At the DFT (LDA) level, Cd3ZnO4 [C2/m] (remark: doubtful: it includes the strain energy of another functional's geometry) shows an enthalpy of formation of -1.3 eV atom⁻¹. According to MACE-MPA-0 (machine-learned potential), AgAuSn6Bi2 [C2] has an enthalpy of formation of 0.0 eV atom⁻¹. According to PBE+D3(BJ), TiNbS4 [P3m1] has an enthalpy of formation of -1.3 eV atom⁻¹. At the DFT-PBE level, Au3Pd [Pmmn] shows an enthalpy of formation of -0.1 eV atom⁻¹. In the lab, Au3Pd (alloy, Fm-3m) shows a formation enthalpy of -32 kJ/mol (298 K, direct reaction calorimetry).